First-principles data

ordered ZrCuGe<sub>0.5</sub>Si<sub>0.5</sub>As (P-4m2, tetragonal) by DFT (r2SCAN) -> lattice constant a 3.680 Å, lattice constant c 9.691 Å, density 7.088 g/cm³, mean distance to the nearest neighbour 2.596 Å
RbC2O2 (C2/m) by DFT-PBEsol -> lattice constant a 11.11 Å, lattice constant b 6.872 Å, lattice constant c 4.375 Å, density 2.813 g/cm³, mean distance to the nearest neighbour 1.570 Å, β of the conventional cell 90.35 °; vs expt.: a = 10.791, b = 6.849, c = 4.452 Å (295 K, X-ray powder diffraction, on the paper's own axes)
ZnHg<sub>6</sub>S<sub>2</sub>Se<sub>5</sub> (R3m, rhombohedral) by DFT (r2SCAN) -> lattice constant a 4.260 Å, lattice constant c 73.53 Å, density 7.449 g/cm³, mean distance to the nearest neighbour 2.578 Å, shortest distance from Zn to its first shell of neighbours 2.448 Å, longest distance from Zn to its first shell of neighbours 2.551 Å
Pt<sub>2</sub>RuV (P4/mmm, tetragonal) by DFT (r2SCAN) (remark: doubtful) -> lattice constant a 3.793 Å, lattice constant c 3.956 Å, density 15.82 g/cm³, mean distance to the nearest neighbour 2.682 Å, mean distance from Pt to its 12 nearest neighbours 2.721 Å
Zn<sub>8</sub>Mg (I4/mmm, tetragonal) by DFT (r2SCAN) -> lattice constant a 8.300 Å, lattice constant c 3.891 Å, density 6.782 g/cm³, mean distance to the nearest neighbour 2.684 Å
A15 Cr3Pt (Pm-3n), at 6 GPa by DFT (r2SCAN) -> lattice constant a 4.605 Å, density 11.94 g/cm³, mean distance to the nearest neighbour 2.371 Å, shortest distance from Cr to its first shell of neighbours 2.303 Å, longest distance from Cr to its first shell of neighbours 2.820 Å, change in volume -2.033 %; vs expt.: Cr3Pt (Pm-3n) at ambient pressure: a = 4.706 Å (diffraction)
Sn<sub>3</sub>S<sub>4</sub>Se<sub>2</sub> (P3m1, trigonal) by r2SCAN+D3(BJ) -> lattice constant a 3.715 Å, lattice constant c 18.13 Å, density 4.922 g/cm³, mean distance to the nearest neighbour 2.607 Å
ZrRu (R-3m, rhombohedral) by DFT (r2SCAN) -> lattice constant a 4.610 Å, lattice constant c 5.652 Å, density 9.209 g/cm³, mean distance to the nearest neighbour 2.823 Å, mean distance from Zr to its 8 nearest neighbours 2.824 Å
SnIn<sub>2</sub>MgO<sub>6</sub> (R3, rhombohedral), uniaxial strain ∥ [1-100]: -0.5% by DFT (r2SCAN) -> lattice constant a 5.365 Å, lattice constant c 14.32 Å, density 6.520 g/cm³, mean distance to the nearest neighbour 2.063 Å, shortest distance from O to its first shell of neighbours 2.040 Å, longest distance from O to its first shell of neighbours 2.274 Å
Cu<sub>2</sub>SrO<sub>3</sub> (Cmmm, orthorhombic) by DFT (r2SCAN) -> lattice constant a 3.934 Å, lattice constant b 11.46 Å, lattice constant c 3.511 Å, density 5.512 g/cm³, mean distance to the nearest neighbour 2.009 Å, mean distance from Sr to its 8 nearest neighbours 2.631 Å; vs expt.: a = 3.931, b = 11.563, c = 3.493 Å (powder, diffraction, on the paper's own axes)
dipotassium polonide (I4/mmm, tetragonal) by DFT (r2SCAN) -> lattice constant a 5.915 Å, lattice constant c 8.363 Å, density 3.260 g/cm³, mean distance to the nearest neighbour 3.622 Å, mean distance from K to its 4 nearest neighbours 3.622 Å
HfMgSiO<sub>5</sub> (Cc, monoclinic), at a pressure of 12 GPa by DFT (r2SCAN) -> lattice constant a 6.667 Å, lattice constant b 8.200 Å, lattice constant c 7.049 Å, density 5.797 g/cm³, mean distance to the nearest neighbour 1.737 Å, shortest distance from Mg to its first shell of neighbours 1.922 Å
PbSn<sub>2</sub>Ta<sub>9</sub> (C2/m, monoclinic), biaxially strained by -3.6% in the (100) plane by DFT-PBEsol -> lattice constant a 10.21 Å, lattice constant b 5.978 Å, lattice constant c 7.155 Å, density 15.77 g/cm³, shortest distance from Pb to its first shell of neighbours 2.958 Å, longest distance from Pb to its first shell of neighbours 2.989 Å
GaTlSSe (C2/m, monoclinic), uniaxial strain ∥ [100]: -3% by r2SCAN+rVV10 -> lattice constant a 10.41 Å, lattice constant b 3.907 Å, lattice constant c 10.38 Å, density 6.376 g/cm³, mean distance to the nearest neighbour 2.507 Å, shortest distance from Se to its first shell of neighbours 2.643 Å
SnNbTa (I4mm, tetragonal) by DFT (r2SCAN) -> lattice constant a 3.546 Å, lattice constant c 9.090 Å, density 11.41 g/cm³, mean distance to the nearest neighbour 2.898 Å
ZnCoMn<sub>2</sub> (P4mm, tetragonal) by DFT (r2SCAN) -> lattice constant a 2.991 Å, lattice constant c 6.016 Å, density 7.225 g/cm³, mean distance to the nearest neighbour 2.528 Å, shortest distance from Co to its first shell of neighbours 2.460 Å, longest distance from Co to its first shell of neighbours 3.013 Å